1. ordered Si0.5Ge0.5 (P-3m1), +1.2% uniaxial strain along [0001]: GGA-PBEsol volume per atom 21.4 Å³/atom
2. ordered Mg0.5Zn0.5O (R-3m): GGA-PBEsol lowest Γ-point phonon frequency excluding acoustic modes (imaginary reported as negative) 163.3 1/cm, average κL at 300 K 10.43 W/(m K), κL perpendicular to c at 300 K 11.12 W/(m K), c-axis phonon thermal conductivity κph at T = 300 K 9.037 W/(m K), average lattice thermal conductivity of the isotopically pure crystal at 300 K 10.69 W/(m K)
3. half-Heusler TiNiSi, at 10 GPa: HSE calculated band gap 1.11 eV
4. AlBNP (P3m1), +1.6% biaxial strain in the (0001) plane: HSE06@PBE calculated smallest valence-to-conduction band gap at the same k-point 2.090 eV
5. TiAgCuW (P4mm): GGA-PBEsol (remark: doubtful) net magnetic moment μ 0.05 μB/atom
6. wurtzite BN: GLLB-SC me* 0.43 mₑ
7. wurtzite BeO (P63mc), -0.5% biaxial strain in the (0001) plane: MACE-MPA-0 (machine-learned potential) volume per atom 7.0 Å³/atom; vs experimental value: unstrained BeO (P63mc): volume 6.90 Å³/atom (diffraction)
8. rock-salt CaS (Fm-3m), +2% uniaxial strain along [001]: GW (G0W0@PBE) calculated band gap 4.12 eV; vs experimental value: unstrained CaS (cubic, Fm-3m): band gap 4.52 eV (single crystal, indirect, optical absorption)
9. Ti2InGe (P63/mmc): GGA-PBEsol lowest Γ-point phonon frequency excluding acoustic modes (imaginary reported as negative) 69.13 1/cm, phonon-induced electrical resistivity parallel to the basal plane at 300 K 39.74 μΩ·cm, e-ph resistivity at 300 K (I ∥ c) 72.28 μΩ·cm, electron-phonon coupling parameter 0.312, mean free path of electrons at 300 K 4.632 nm
10. Y2ScGaN4 (R-3m): GGA-PBEsol lowest Γ-point phonon frequency excluding acoustic modes (imaginary reported as negative) 77.19 1/cm, average κL at 300 K 4.288 W/(m K), κL perpendicular to c at 300 K 5.023 W/(m K), c-axis phonon thermal conductivity κph at T = 300 K 2.818 W/(m K), average lattice thermal conductivity of the isotopically pure crystal at 300 K 4.293 W/(m K)
11. InAl2NAs2 (I-4m2): LDA (remark: doubtful: it includes the strain energy of another functional's geometry) formation enthalpy -0.49 eV per atom
12. rock-salt YS (Fm-3m), +0.8% biaxial strain in the (001) plane: GGA-PBEsol mass density 4.869 g/cc, average nearest-neighbour interatomic distance 2.725 Å, distance from sulfur to the closest atom in its first coordination shell 2.725 Å, longest center-to-vertex distance in the S coordination polyhedron 2.751 Å, ε⊥ (normal to the (001) plane) -0.149 %; vs experimental value: unstrained YS (cubic, Fm-3m): density 4.92 g/cm³
13. GaBAsSb (R3m), +1.6% biaxial strain in the (0001) plane: GGA-PBEsol lowest Γ-point phonon frequency excluding acoustic modes (imaginary reported as negative) 70.20 1/cm
14. wurtzite InN (P63mc), +2.4% biaxial strain in the (0001) plane, other dimensions held: GFN1-xTB (tight binding) elastic strain energy 10.35 meV per atom, avg. in-plane stress (+ = tension) 3.751 GPa
15. ordered Cd0.5Zn0.5O (I4_1/amd): GGA-PBEsol volume per atom 11.5 Å³/atom
16. NbP (P-6m2): r²SCAN in-plane ρ0 × λ (⊥ c) 54.02 10⁻¹⁶ Ω m², product of resistivity and electron mean free path along the c direction 32.88 10⁻¹⁶ Ω m²